SrFI in P4/nmm by DFT-LDA => V/N 24.5 Å^3/atom
MoCu in P4/mmm by r2SCAN meta-GGA => V/N 13.6 Å^3/atom
zinc-blende boron monophosphide in F$\bar{4}$3m, -1.5% (111) biaxial strain by PET-MAD-S 1.6 (machine-learned potential) => V/N 11.4 Å^3/atom; vs experiment: unstrained BP (F-43m): volume = 11.77 Å³/atom (diffraction)
hcp Hf in P63/mmc by DFT-LDA => V/N 20.9 Å^3/atom; vs experiment: volume = 22.35 Å³/atom (diffraction)